Simulation summary

DFT (r2SCAN) predicts that orthorhombic LaCu4Al (Cmmm, no. 65) has a heat of formation of -0.28 eV/atom.

DFT (r2SCAN) predicts that CaPdPb (P-62m) has a heat of formation of -0.69 eV/atom.

optB86b-vdW gives rhombohedral La4ZrN4 (R-3m, no. 166) a heat of formation of -1.41 eV/atom.

DFT (r2SCAN) predicts that tetragonal Mn2Co4NiSiB2 (P4/mbm, no. 127) has a heat of formation of -0.38 eV/atom.

r²SCAN+rVV10 predicts that orthorhombic NaInTe2 (Ibam, no. 72) (no spin) has a heat of formation of -0.73 eV/atom.

r²SCAN+rVV10 predicts that monoclinic InSbSe (C2/m, no. 12) has a heat of formation of -0.35 eV/atom.

DFT (r2SCAN) predicts that cubic ordered In0.75Al0.25Bi (P-43m, no. 215) has a heat of formation of -0.06 eV/atom.

DFT (r2SCAN) gives orthorhombic HgCd2S3 (Imm2, no. 44) a heat of formation of -0.61 eV/atom.

HSEsol predicts that tetragonal Zn2SiTe4 (I-4, no. 82) has a heat of formation of -0.36 eV/atom.

hybrid DFT (HSE06) gives trigonal Nd2O2S (P-3m1, no. 164) a heat of formation of -3.24 eV/atom. As measured, it has a formation enthalpy of -1734 kJ/mol (powder, average of compiled experimental values).

DFT (r2SCAN) gives Ti4WC5 (R-3m) a heat of formation of -0.80 eV/atom.

optB86b-vdW gives monoclinic K2CN2 (C2/m, no. 12) a heat of formation of -0.60 eV/atom.

r²SCAN+rVV10 gives cubic Mg6TiO8 (Fm-3m, no. 225) a heat of formation of -3.08 eV/atom.

DFT (r2SCAN) predicts that cubic SrPt6As2 (Pa-3, no. 205) has a heat of formation of -0.55 eV/atom.

DFT (r2SCAN) gives orthorhombic NaZnAl (Imma, no. 74) a heat of formation of -0.02 eV/atom.

r²SCANh gives SrIn2P2 (P63/mmc) a heat of formation of -0.81 eV/atom.

r²SCAN+U predicts that triclinic Li4V7O12 (P-1, no. 2) has a heat of formation of -2.44 eV/atom.

r²SCAN+rVV10 gives rhombohedral Sr3Pd2 (R-3, no. 148) a heat of formation of -0.51 eV/atom.

r²SCAN+rVV10 predicts that tetragonal Y5Bi4Te (I4/m, no. 87) has a heat of formation of -1.25 eV/atom.

hybrid DFT (HSE06) predicts that Cd2SnO4 (Pbam) has a heat of formation of -1.35 eV/atom.

DFT (r2SCAN) gives hexagonal SrHgSn (P63mc, no. 186) a heat of formation of -0.64 eV/atom.

DFT (r2SCAN) gives Th2Cu2Sn (P4/mbm) a heat of formation of -0.38 eV/atom.

r²SCAN+U predicts that Mg3FeO4 (C2/m) has a heat of formation of -2.63 eV/atom.

r²SCAN+rVV10 predicts that orthorhombic Ti3GaO (Cmcm, no. 63) has a heat of formation of -1.50 eV/atom.

r²SCAN+rVV10 predicts that orthorhombic CdInPSe (Pmn21, no. 31) has a heat of formation of -0.53 eV/atom.

r²SCAN+rVV10 predicts that hexagonal LaHBr2 (P63/mmc, no. 194) has a heat of formation of -1.83 eV/atom.

DFT-PBEsol predicts that monoclinic Cu2TiTe3 (C2/m, no. 12) has a heat of formation of -0.41 eV/atom.

r²SCANh predicts that trigonal GaGeO3 (P-31m, no. 162) has a heat of formation of -1.84 eV/atom.

DFT (r2SCAN) gives CsCl-type LaAg (Pm-3m, no. 221) a heat of formation of -0.26 eV/atom.

DFT (r2SCAN) predicts that orthorhombic YFe10Si2 (Immm, no. 71) has a heat of formation of -0.19 eV/atom.

DFT (r2SCAN) gives TbCu4Ga (Cmmm) a heat of formation of -0.33 eV/atom.

DFT (r2SCAN) gives trigonal K3V3O8 (P-3m1, no. 164) a heat of formation of -2.55 eV/atom.